According to LDA, the (10-10) facet of AsB<sub>6</sub>N<sub>3</sub>P<sub>2</sub> (P31m) (8.7 Å thick) has a valence band maximum below the vacuum level of 4.7 eV. According to PBEsol, HfGeO4 (P21/c) has a directional harmonic mean hole mass ⟨1/m<sub>h</sub>*⟩⁻¹ of 1.804 m_0, a Hill-averaged shear modulus G<sub>H</sub> of 112.5 GPa, an E<sub>Hill</sub> of 289.1 GPa, a Γ-point frequency of the computational cell's topmost phonon branch of 797.6 cm^-1, a Voigt-Reuss-Hill Poisson ratio ν<sub>VRH</sub> of 0.285 and a longitudinal wave speed c<sub>L</sub> in a polycrystal of 6.820 km s⁻¹. According to WC, Sr2HfTiO6 (Fm-3m) (remark: doubtful: it includes the strain energy of another functional's geometry) has an enthalpy of mixing ΔH<sub>mix</sub> from the Pm-3m end members SrTiO<sub>3</sub> and SrHfO<sub>3</sub> of 3.907 meV/atom. At the r2SCAN level, the (010) facet of ordered Ga<sub>0.4</sub>Al<sub>0.6</sub>P (Cm) (5.8 Å thick) shows a mean distance to the closest neighbouring atom of 2.333 Å, a distance between the top and bottom atomic planes of the slab of 4.250 Å and a shortest interatomic distance of 2.311 Å. At the LDA level, Te replacing Cl in ClNa<sub>3</sub>O (Pm-3m) (substituted fraction x = 1/8) shows a total spin magnetic moment of the cell of 1 μ_B and a largest local spin magnetic moment μ<sub>spin</sub> of 0.231 μ_B. At the HSEsol level, a neutral In-on-Sb antisite (site 1 of 2) in a sheet of InSb<sub>2</sub>ScTe<sub>6</sub> (20 atoms per supercell) shows a theoretical largest spacing between adjacent energy levels near the Fermi level of 0.767 eV and a theoretical gap between the highest occupied and lowest unoccupied levels of 0.767 eV. At the r2SCAN level, B<sub>2</sub>FeTi (Pmn2<sub>1</sub>) (remark: not the ground state) shows a magnetic moment per atom of 0.5 Bohr magnetons per atom. At the PET-OMat-S (machine-learned potential) level, the (101) surface of SnSi2 (I41/amd) (8.0 Å film, hydrogen-capped) shows a surface energy γ relative to the bulk crystal and gas-phase H<sub>2</sub> of 0.121 J/m^2. According to PBE, the (0001) facet of GeSiTa (P3<sub>2</sub>12) (6.6 Å thick) has a density of states within about 0.2 eV of the Fermi energy of 0.766 states/eV per atom. According to PET-OMat-S (machine-learned potential), CGeSi (Imm2) has a volume per atom of 14 Å³/atom. At the PBEsol level, Ge<sub>5</sub>PbSi<sub>3</sub>Zr (Imm2) (remark: doubtful: the cell and its end members may not have kept one structure) shows an enthalpy of mixing ΔH<sub>mix</sub> from the I-4m2 end members Pb<sub>2</sub>Si<sub>3</sub>Ge<sub>5</sub> and Zr<sub>2</sub>Si<sub>3</sub>Ge<sub>5</sub> of 1.913 meV/atom. According to LDA, BInP<sub>2</sub> (R3m) (remark: doubtful: it includes the strain energy of another functional's geometry) has a heat of formation of 0.1 eV atom⁻¹. At the PBE+D3(BJ) level, a sheet of S<sub>4</sub>TaW (Pmma) (layer count 1) shows an E<sub>vac</sub> − E<sub>F</sub> of 5.8 eV. At the PBEsol level, Co<sub>4</sub>Fe<sub>5</sub>Ni (P4/mmm) shows a density of states within about 0.2 eV of the Fermi energy of 0.955 states/eV per atom, a spin polarization P close to the Fermi level of -70.55 % and a largest local spin magnetic moment μ<sub>spin</sub> of 2.738 μ_B. At the vdW-DF-C09 level, the (110) surface of rock-salt YN (Fm-3m) (10.4 Å film) (remark: doubtful: it includes the strain energy of another functional's geometry) shows a surface energy of 2.6 J/m^2. At the r2SCAN level, Sn substituting for Si (site 2 of 5) in Ti8Si7Ge (C2/m) (1 in 14) shows a density of states within about 0.4 eV of the Fermi energy of 0.534 states/eV per atom. According to r2SCAN, ordered Cd<sub>0.6</sub>Hg<sub>0.4</sub>S<sub>0.6</sub>Se<sub>0.4</sub> (R3m) has a length of lattice vector a of 4.242 Å and a cell length c of 51.97 Å. According to r²SCAN+rVV10, the (001) facet of ClV<sub>2</sub> (C222) (5.7 Å thick) has a density of states within about 0.2 eV of the Fermi energy of 2.220 states/eV per atom. According to PET-OMat-S (machine-learned potential), In2Ga3As5 (C2) (remark: without LO-TO splitting) has an ω<sub>max</sub>(Γ) of 241 cm^-1. Experiment gives In0.4Ga0.6As (alloy, F-43m) a highest zone-centre phonon of 260 cm⁻¹ (far-infrared reflectivity). At the GFN1-xTB (tight binding) level, CN<sub>3</sub>Ti<sub>4</sub> (Pm-3m) shows a volume per atom of 9 Å³/atom. At the PBEsol level, the (010) facet of ordered GaP<sub>0.4</sub>As<sub>0.6</sub> (Cm) (7.9 Å thick) shows a mean distance to the closest neighbouring atom of 2.374 Å, a distance between the top and bottom atomic planes of the slab of 6.532 Å and a shortest interatomic distance of 2.325 Å. At the PET-MAD-S 1.6 (machine-learned potential) level, ordered BaSi<sub>1.5</sub>Ge<sub>0.5</sub> (Imm2) shows an incompressibility of 44 GPa. At the HSE06@PBE level, Ge replacing Si in CO<sub>4</sub>Si (C222<sub>1</sub>) (substituted fraction x = 1/4) shows a theoretical largest spacing between adjacent energy levels near the Fermi level of 7.230 eV and a theoretical gap between the highest occupied and lowest unoccupied levels of 7.230 eV. According to PBE, ordered In<sub>0.625</sub>Ga<sub>0.25</sub>Al<sub>0.125</sub>Sb (Amm2) has a heat of formation of -0.1 eV atom⁻¹.